Computed values

When YbBi2O4Cl (P4/mmm) is calculated with DFT (r2SCAN), the net moment is 0.0 μB/atom. When it is measured, the saturation moment per atom is 0.225 μB (tetragonal P4/mmm, powder, in a saturating field, 0.4 K, isothermal magnetization up to 70 kOe).
When MgNiO2 (R-3m, No. 166) is calculated with r²SCAN+U, the net moment is 0.0 μB/atom.
We ran DFT (r2SCAN) on V9Se8 (P1, No. 1) and found that its net moment is 0.0 μB/atom.
We ran r²SCAN+rVV10 on CeBiOS2 (P4/nmm, No. 129) and found that its net moment is 0.2 μB/atom.
When Gd2ZnTiO6 (P21/c) is calculated with DFT (r2SCAN), the net moment is 0.0 μB/atom.
We ran r²SCAN+U on Ba2NiTeO6 (R-3m, No. 166) and found that its net moment is 0.0 μB/atom.
When 3R-NbSe2 is calculated with r²SCAN+rVV10, the net moment is 0.3 μB/atom.
We ran r²SCAN+U on hexagonal BaCoO3 and found that its net moment is 0.2 μB/atom.
When Al4VO7 (Cmcm) is calculated with r²SCAN+U, the net moment is 0.0 μB/atom.
We ran DFT (r2SCAN) on PdGeF6 (R-3, No. 148) and found that its net moment is 0.0 μB/atom.
When BaLaFe2O6 (P4/mmm, No. 123) is calculated with DFT (r2SCAN), the net moment is 0.0 μB/atom.
We ran r²SCAN+U on CaCoF6 (R-3, No. 148) and found that its net moment is 0.1 μB/atom.
We ran DFT (r2SCAN) on Ba2CuSi2O7 (P-421m, No. 113) and found that its net moment is 0.0 μB/atom.
We ran r²SCAN+U on CeBr3 (P63/m) and found that its net moment is 0.2 μB/atom.
We ran r²SCAN+U on Ag2CrF5 (Immm) and found that its net moment is 0.0 μB/atom.
We ran DFT (r2SCAN) on CuPd2F6 (P42/mnm, No. 136) and found that its net moment is 0.0 μB/atom.
We ran DFT (r2SCAN) on Gd3RuO7 (Cmc21) and found that its net moment is 0.6 μB/atom.
When Ca(VO)2(PO4)2 (Fdd2) is calculated with r²SCAN+U, the net moment is 0.1 μB/atom.
When MnNiP (P-62m, No. 189) is calculated with DFT (r2SCAN), the net moment is 0.0 μB/atom.
When CsFeMo2O8 (P-3) is calculated with r²SCAN+U, the net moment is 0.0 μB/atom.
When BaMn2V2O8 (I41/acd) is calculated with r²SCAN+U, the net moment is 0.0 μB/atom.
When Sr4CoTiO8 (Cmmm, No. 65) is calculated with r²SCAN+U, the net moment is 0.0 μB/atom.
When NaGdO2 (I41/amd) is calculated with DFT (r2SCAN), the net moment is 0.0 μB/atom.
We ran DFT (r2SCAN) on Sr2Pb2GdCu3O8 (P4/mmm) and found that its net moment is 0.0 μB/atom.
When Ni4TiGeO8 (F-43m, No. 216) is calculated with r²SCAN+U, the net moment is 0.0 μB/atom.